Computed values

Pt2Ge2TeSe (P21) (4 + 4 superlattice) was studied in r²SCAN0, where its calculated band gap equals 1.64 eV.

Nb2Co3Ge (P63/mmc) was studied in MACE-MPA-0 (machine-learned potential), where its formation energy equals -0.32 eV per atom.

Within PBEsol+DMFT, MoIr3 (P63/mmc) is found to have a largest lasting moment of a d shell in the paramagnet of 0.125 μB, a largest instantaneous moment of a d shell of 1.759 μB and a mass enhancement of the quasiparticles of 1.033.

Pd₂B (I4/mcm, no. 140) was studied in PBEsol, where its calculated band gap equals 0.00 eV.

Within rev-vdW-DF2, rock-salt indium nitride is found to have a density of states within about 0.4 eV of the Fermi level of 0.197 states/eV per atom.

Within HSE06, NaCuMnTeSe (P3m1, no. 156) (superlattice with 3/3 periodicity) is found to have a calculated band gap of 0.82 eV.

CaLaTeSe (P4/mmm) (1 + 1 superlattice) was studied in PET-OMAD-S (machine-learned potential), where its bulk modulus equals 57 GPa.

ordered Sr₀.₅Ca₀.₅O (R3̄m, no. 166) (superlattice with 2/2 periodicity) was studied in GW (G₀W₀@r²SCAN), where its calculated band gap equals 5.34 eV.

Within r²SCAN+rVV10, a sheet of TaSe2 (two layers, parallel, Se over Ta) is found to have a work function of 4.80 eV.

Ta₄MoWFe₂ (P4/mmm, no. 123) (superlattice with 1/1 periodicity) was studied in PBEsol+DMFT, where its largest lasting moment of a d shell in the paramagnet equals 0.486 μB, its largest instantaneous moment of a d shell equals 1.785 μB and its mass enhancement of the quasiparticles equals 1.379.

Cu₄Sn₂BiSb (P6̄m2, no. 187) (superlattice with 1/1 periodicity) was studied in PET-MAD-S 1.6 (machine-learned potential), where its shear modulus (Hill average) equals 32.63 GPa, its Young's modulus (Hill average) equals 86.48 GPa, its elastic constant C11 equals 124.4 GPa, its elastic constant C12 equals 72.70 GPa, its elastic constant C13 equals 53.41 GPa and its elastic constant C33 equals 134.5 GPa.

Mn₂Co₄SiGe (P4/nmm, no. 129) (superlattice with 2/2 periodicity) was studied in LDA, where its volume equals 10.7 Å³ per atom.

lanthanum lutetium oxide (LaLuO₃) (P2/m, no. 10) (superlattice with 1/1 periodicity) was studied in LDA (remark: doubtful: it includes the strain energy of another functional's geometry), where its formation energy equals -3.71 eV per atom.

FeCo₃Ga₂ (Cmmm, no. 65) was studied in PBEsol+DMFT, where its largest lasting moment of a d shell in the paramagnet equals 2.545 μB and its largest instantaneous moment of a d shell equals 2.756 μB.

As measured, TaRu (P4/mmm) has a volume of 15.79 Å³/atom (diffraction). TaRu (P4/nmm) was studied in PET-MAD-S 1.6 (machine-learned potential), where its volume equals 15.9 Å³ per atom.

Within r²SCAN-L, NbIn (R3̄m, no. 166) is found to have a calculated band gap of 0.00 eV.

Ti4CrWAl2Ga2 (P2/m) (2 + 2 superlattice) was studied in PBEsol, where its net magnetic moment equals 0.24 μB per atom.

CsRbKCu₃AsP (R3m, no. 160) (superlattice with 1/1 periodicity) was studied in SCAN, where its calculated band gap equals 1.58 eV.

Within r2SCAN, Ti₄Ga₂GeC (P6̄m2, no. 187) (superlattice with 2/2 periodicity) is found to have a volume of 15.1 Å³ per atom.

3R-tantalum disulfide (R3m, no. 160) was studied in SCAN, where its density of states within about 0.4 eV of the Fermi level equals 0.614 states/eV per atom.

Within HSE06, Ca₂Pt₂Cd (Immm, no. 71) is found to have a volume of 22.6 Å³ per atom.

Zr₂Mn₂Co₂SnPb (P4̄m2, no. 115) (superlattice with 1/1 periodicity) was studied in r²SCAN+rVV10 (remark: not the ground state; doubtful: the cells may be in different spin or electronic states, so their differences needn't come from the stated change), where its calculated band gap equals 0.00 eV.

Measurements on CuInSe2 (I-42d) find a formation enthalpy of -200 kJ/mol, or -0.52 eV/atom. chalcopyrite copper indium diselenide was studied in SevenNet-0 (machine-learned potential), where its formation energy equals -0.44 eV per atom.

Within PBEsol+SOC, MnVFeSi (F-43m) (1 + 1 superlattice) (remark: not the ground state) is found to have a density of states within about 0.4 eV of the Fermi level of 0.990 states/eV per atom, a largest spin moment on one atom of 1.931 μB and a largest orbital moment on one atom, in size of 0.037 μB.

As measured, ZrMn2 (P63/mmc) has a formation enthalpy of -66.6 kJ/mol (high-temperature drop calorimetry). C15 ZrMn2 (Fd-3m) was studied in LDA (remark: doubtful), where its formation energy equals -0.23 eV per atom.

Within PBEsol, BaSrIn₂Sn₂H₂ (Pc, no. 7) (superlattice with 2/2 periodicity) is found to have a formation energy of -0.47 eV per atom.

Within r2SCAN, Ti2Co4CuRh (P4/mmm) (2 + 2 superlattice) (remark: doubtful) is found to have a density of states within about 0.4 eV of the Fermi level of 0.495 states/eV per atom, a spin polarisation near the Fermi level of -73.53 % and a largest spin moment on one atom of 1.787 μB.

Within PBEsol, Tl₂Ag₂SeS (P2₁/m, no. 11) (superlattice with 2/2 periodicity) is found to have a volume of 23.4 Å³ per atom.

Within PET-OMat-S (machine-learned potential), HfTaMn2 (P4/mmm) is found to have a bulk modulus of 183 GPa.

Within SG4, MgGeSbAs (I2₁2₁2₁, no. 24) (superlattice with 1/1 periodicity) is found to have a formation energy of -0.07 eV per atom.

Sr₂Fe₂As₂N (C2/m, no. 12) was studied in PET-OMat-S (machine-learned potential), where its formation energy equals -0.73 eV per atom.

Within HSE06, SrO2 (C2/c) is found to have a calculated band gap of 5.06 eV.